Simulation summary

Crystal; Space group; System; Theory; Remark; Result; experimental value
Bi2TeO6; Cmce, #64; -3% biaxial strain in the (100) plane; r2SCAN; -; "longest distance from O to its first shell of neighbours 2.308 Å; strain normal to the (100) plane 2.092 %"; -
V4AuAlC2; P-6m2, #187; -; HSE06; -; "elastic constant C33 343.5 GPa; elastic constant C44 109.8 GPa; Poisson's ratio (Hill average) 0.254; longitudinal speed of sound in a polycrystal 6.796 km/s; transverse speed of sound in a polycrystal 3.904 km/s; elastic Debye temperature 565.3 K"; -
C6H16O14; P-1; at 4 GPa; MACE-MPA-0+D3(BJ) (machine-learned potential); -; volume 7.1 Å³/atom; C6H16O14 (P-1) at ambient pressure: volume = 7.50 Å³/atom (295 K, diffraction)
Pt5Au; Cmmm, #65; on the lattice of Pt5Ni; PBEsol; -; density of states within about 0.2 eV of the Fermi level 1.296 states/eV per atom; -
CdGeI4; C2/m; at 4 GPa; rev-vdW-DF2; -; volume 31.2 Å³/atom; -
Ti3VRh4; I4/mmm; -; PBEsol+DMFT; -; calculated band gap 0.00 eV; -
TaVMo; Imma, #74; -; r2SCAN; -; "lattice constant a 5.133 Å; lattice constant b 5.142 Å; lattice constant c 7.237 Å; density 11.40 g/cm³; mean distance to the nearest neighbour 2.709 Å; shortest distance from Mo to its first shell of neighbours 2.564 Å"; -
C16H16N2Se4; P-1, #2; -; rVV10; doubtful; hole mass (harmonic mean over directions) 4.180 m_e; -
NaBe2Zn2P3; R-3m; R-3m order with 100% unlike pairs; HSE06; -; calculated band gap 0.78 eV; -
Hf3Ta2AlC2; P3m1, #156; -; PBEsol; -; energy of formation -0.53 eV/atom; -
inverse perovskite Ti3InN; -; -1.6% uniaxial strain along [001]; HSE06; -; volume 14.5 Å³/atom; -
Mn2Pt3Zn; P-3m1; -; r2SCAN; not the ground state; "density 14.28 g/cm³; mean distance to the nearest neighbour 2.662 Å; lattice constant a 4.372 Å; lattice constant c 10.68 Å; mean distance from the Pt site to its first shell of neighbours 2.814 Å"; -
TaNbPtCo3; R3m; -; MACE-MPA-0 (machine-learned potential); -; volume 13.7 Å³/atom; -
Ba2LuBiO6; C2/m, #12; -; LDA; -; mean electron mass 0.35 m_e; -
GaBiS4; Cmmm, #65; -; SCAN+rVV10; -; energy of formation -0.05 eV/atom; -
La2Mo2C3; C2/m; +3% biaxial strain in the (100) plane, other dimensions held; LAK; doubtful: the average over energy may be far from the value at the Fermi level itself, and can even change the other way; density of states within about 0.2 eV of the Fermi level 0.414 states/eV per atom; -
GeBi2S2Te2; Imm2, #44; -; LDA; -; volume 28.4 Å³/atom; -
UMo4C4; I4/m; -; optB88-vdW; doubtful: it includes the strain energy of another functional's geometry; energy of formation -0.26 eV/atom; -
HfNb2MoAs4; Pmm2, #25; -; LDA; doubtful: it includes the strain energy of another functional's geometry; energy of formation -0.66 eV/atom; -
CdGa2; I4/mmm, #139; -; r2SCAN; -; "density of states within about 0.2 eV of the Fermi level 0.346 states/eV per atom; mean Fermi velocity 13.29 10⁵ m/s"; -
double perovskite Ba2MgMoO6; -; -; r2SCAN; -; mean electron mass 1.12 m_e; -
Al4SiO8; C2/m; -1.2% biaxial strain in the (001) plane; HSE06; -; volume 9.3 Å³/atom; -
C14H16Cl2N2O6; P-1; -; HSE06+D3; doubtful: it relaxed to a cell whose proportions differ from the given one's by over 8%; volume 9.9 Å³/atom; volume = 9.91 Å³/atom (180 K, diffraction)
ScIn3Se4Te2; Cm; on the lattice of ScSb3Se4Te2; HSE06+D3(BJ); -; calculated smallest direct gap 0.624 eV; -